Simulation summary

Q: What does PBE+D3(BJ) give for BiSbGa2Te6 [Pm]?
A: The formation energy is -0.15 eV/atom.

Q: What does DFT (PBEsol) give for NbMo3N4 [P2/m] (-0.5% uniaxial strain along [001])?
A: The volume is 10.0 Å³/atom.

Task: estimate the PBE+U result for KNiTlF6 [Imma].
Answer: volume 18.1 Å³/atom

Q: What does PET-OMat-S (machine-learned potential) give for TaSiCSn [Pmm2] (at 10 GPa)?
A: The volume is 15.9 Å³/atom.

Q: What does DFT (PBE) give for Cs2PbMgBr6 [Pmm2]?
A: The volume is 37.5 Å³/atom.

Q: What does DFT (PBEsol) give for Zr2CB [P4/mmm] (on the lattice of Zr2CN)?
A: The density of states within about 0.2 eV of the Fermi level is 0.313 states/eV per atom, the mean Fermi velocity is 7.416 10⁵ m/s, the shear modulus (Hill average) is 153.6 GPa, the Young's modulus (Hill average) is 390.2 GPa, the elastic constant C11 is 473.2 GPa and the elastic constant C12 is 251.4 GPa.

Task: estimate the DFT (PBE) result for LiZnPO4 (lithium zinc phosphate) [I-4] (-2% uniaxial strain along [001]).
Answer: hole mass (harmonic mean over directions) 2.829 m_e

Task: estimate the DFT (PBEsol) result for CuZn3O4 [C2/m].
Answer: density of states within about 0.2 eV of the Fermi level 0.387 states/eV per atom and largest spin moment on one atom 0.000 μB

Q: What does DFT (PBEsol) give for Ag3TaSe2Te2 [Cmm2]?
A: The lowest optical phonon at the zone centre (negative if imaginary) is 38.25 cm⁻¹.

Q: What does MACE-MPA-0 (machine-learned potential) give for RbCuAlN2 [P-4m2] (+0.5% biaxial strain in the (001) plane)?
A: The energy relative to the unstrained cell is 0.282 meV/atom and the mean in-plane stress, positive in tension is 0.533 GPa.

Task: estimate the DFT (PBEsol) result for InGa3Al2N6 [Cm] (-2% uniaxial strain along [100]).
Answer: volume 11.6 Å³/atom

Task: estimate the PET-OMAD-S (machine-learned potential) result for zinc-blende HgSe [F-43m] (+1.5% biaxial strain in the (001) plane).
Answer: lowest optical phonon at the zone centre (negative if imaginary) 119.1 cm⁻¹

Q: What does r2SCAN+rVV10 give for fluorite zirconium oxide?
A: The electron effective mass is 0.84 m_e.

Q: What does PET-OMat-S (machine-learned potential) give for PdNiGeSi [Pm] (+3% biaxial strain in the (001) plane)?
A: The volume is 14.7 Å³/atom.

Q: What does PET-MAD-S 1.6 (machine-learned potential) give for CdHgZnTe3 [P3m1]?
A: The elastic constant C44 is 14.63 GPa, the Poisson's ratio (Hill average) is 0.325, the longitudinal speed of sound in a polycrystal is 3.134 km/s, the transverse speed of sound in a polycrystal is 1.596 km/s and the elastic Debye temperature is 166.0 K.

Q: What does MACE-MPA-0 (machine-learned potential) give for Fe3Ir2Co3Ga2 [P4mm]?
A: The shear modulus (Hill average) is 88.78 GPa, the Young's modulus (Hill average) is 232.9 GPa, the elastic constant C11 is 292.8 GPa, the elastic constant C12 is 163.1 GPa, the elastic constant C13 is 172.3 GPa and the elastic constant C33 is 257.0 GPa.

Q: What does PBE0@PBE give for Tl3AsSe2S [Cm] (+1.6% uniaxial strain along [001], other dimensions held)?
A: The theoretical smallest direct gap is 2.250 eV.

Q: What does MACE-MPA-0 (machine-learned potential) give for CoPtGeSi [Pmn2_1]?
A: The formation energy is -0.47 eV/atom.

Task: estimate the DFT (LDA) result for BiVSe4 [P-6m2].
Answer: magnetic moment 0.12 μB/atom

Q: What does WC give for SnGeO4 [Pmn2_1] (-3% biaxial strain in the (010) plane)?
A: The volume is 10.8 Å³/atom.

Task: estimate the PW91 result for antiperovskite Fe3ZnC.
Answer: magnetic moment 0.81 μB/atom

Q: What does HSE06@PBE give for HfGeO4 (hafnium germanate) [Pmn2_1]?
A: The theoretical smallest direct gap is 3.546 eV.

Q: What does PBE+D3(BJ) give for Se (selenium) [P3_121] (-2% biaxial strain in the (0001) plane)?
A: The volume is 23.7 Å³/atom.
In the lab, unstrained Se (P3121) shows a volume of 27.26 Å³/atom (diffraction).

Q: What does PET-OMAD-S+D3(BJ) (machine-learned potential) give for InGa3Se4 [P3m1]?
A: The lowest optical phonon at the zone centre (negative if imaginary) is 24.07 cm⁻¹.